First-principles data

Calculations on InGaS2 in P-6m2 with PET-OMAD-S+D3(BJ) (machine-learned potential) yield a volume of 22.4 A^3/atom.

Calculations on Ag2AlInTe4 (silver aluminum indium telluride) in I-4 ((001) biaxial strain, ε = -0.8%) with PET-MAD-S 1.6 (machine-learned potential) yield a volume of 32.2 A^3/atom.

With rVV10, we obtain for β′-ZnAg in Pm-3m a volume of 16.5 A^3/atom. In experiments on ZnAg (Pm-3m), the volume is 15.72 Å³/atom (diffraction).

Calculations on Cr3GeN in R-3m with MACE-MPA-0 (machine-learned potential) yield a volume of 10.9 A^3/atom. Experimentally, Cr3GeN (P-421m) has a volume of 11.59 Å³/atom (diffraction).

Calculations on Cr2Ti4CN in P-3m1 with PET-OMat-S (machine-learned potential) yield a volume of 12.8 A^3/atom.

Calculations on NaSmS2 (sodium samarium sulfide) in P4/mmm ((001) biaxial strain, ε = -2.4%) with PET-OMat-S (machine-learned potential) yield a volume of 22.1 A^3/atom.

With PBEsol, we obtain for Nb6AlIn intermetallic in Pm-3 a volume of 17.6 A^3/atom.

With PBE, we obtain for CaPbHf2O6 (calcium lead hafnium oxide) in Amm2 a volume of 13.8 A^3/atom.

Calculations on Ge7Si in P3m1 with PBEsol yield a volume of 22.5 A^3/atom.

With MACE-MPA-0 (machine-learned potential), we obtain for CuScO2 (copper scandium oxide) in P4/mmm a volume of 10.6 A^3/atom. As measured, CuScO2 (P63/mmc) has a volume of 12.78 Å³/atom (11 K, diffraction).

With PBE+U, we obtain for V3Ag2GaO8 (vanadium silver gallium oxide) in C2/m a volume of 12.1 A^3/atom.

Calculations on NaBiF6 (sodium bismuth fluoride) in Fm-3m with rev-vdW-DF2 yield a volume of 20.6 A^3/atom. In experiments on NaBiF6 (R-3), the volume is 16.36 Å³/atom (diffraction).

With PBE, we obtain for B1 ScN a volume of 11.5 A^3/atom. When it is measured, the volume is 11.39 Å³/atom (diffraction).

Calculations on Ta2NbMoCo8 intermetallic in P3m1 ((0001) biaxial strain, ε = +1.6%) with PET-OMat-S (machine-learned potential) yield a volume of 12.7 A^3/atom.

Calculations on rocksalt AlN with PBE yield a volume of 8.4 A^3/atom. When AlN (P63mc) is measured, the volume is 10.43 Å³/atom (diffraction).

With revTPSS, we obtain for Te in Pm-3m a volume of 31.9 A^3/atom. In experiments on Te (P3121), the volume is 33.94 Å³/atom (diffraction).

Calculations on W2MoSi6 (tungsten molybdenum silicide) in C222 ((001) biaxial strain, ε = -0.5%) with r²SCAN yield a volume of 13.2 A^3/atom.

With PBE, we obtain for TaWMo2Si8 (tantalum tungsten molybdenum silicide) in I-4m2 ((001) biaxial strain, ε = +2%) a volume of 14.4 A^3/atom.

Calculations on W4MoN5 (tungsten molybdenum nitride) in P-6m2 (+1% uniaxial deformation along [0001]) with PBEsol yield a volume of 10.1 A^3/atom.

Calculations on NbMo intermetallic in Cmmm ((100) biaxial strain, ε = +1.5%) with LDA yield a volume of 16.2 A^3/atom.

Calculations on Na4V5O12 (sodium vanadium oxide) in P-3 with PBE+U yield a volume of 11.3 A^3/atom.

Calculations on BAs in P6_3/mmc with r2SCAN+rVV10 yield a volume of 18.4 A^3/atom. As measured, BAs (F-43m) has a volume of 13.63 Å³/atom (diffraction).

Calculations on Sr2HfTiO6 (strontium hafnium titanium oxide) in I4/m with r²SCAN yield a volume of 12.8 A^3/atom.

Calculations on W3NbS7Se in P3m1 with rev-vdW-DF2 yield a volume of 18.6 A^3/atom.

Calculations on tetradymite-type Sb2SeTe2 (+3% uniaxial deformation along [11-20]) with PET-MAD-S 1.6+D3(BJ) (machine-learned potential) yield a volume of 31.3 A^3/atom. In experiments on unstrained Sb2SeTe2 (R-3m), the volume is 30.32 Å³/atom (302 K, diffraction).

Calculations on W4Se7Te in P3m1 ((0001) biaxial strain, ε = +1%) with GFN1-xTB (tight binding) yield a volume of 19.2 A^3/atom.

With MACE-MPA-0 (machine-learned potential), we obtain for Sr2ZrRuO6 (strontium zirconium ruthenium oxide) in P4/mbm a volume of 13.5 A^3/atom.

With PBE, we obtain for TiAlCo6 intermetallic in P4/mmm a volume of 11.5 A^3/atom.

Calculations on PrY intermetallic in R-3m with PET-OMat-S (machine-learned potential) (remark: not the ground state) yield a volume of 34.1 A^3/atom.

With PET-OMat-S (machine-learned potential), we obtain for SnZnO2 in R-3m (at 12 GPa) a volume of 12.1 A^3/atom.

Calculations on alpha-InCuSe2 ((001) biaxial strain, ε = +2%) with PET-OMat-S (machine-learned potential) yield a volume of 25.7 A^3/atom. Experiment gives unstrained InCuSe2 (I-42d) a volume of 24.30 Å³/atom (293 K, diffraction).

With PBEsol, we obtain for Cd2SeTe in R-3m a volume of 24.7 A^3/atom.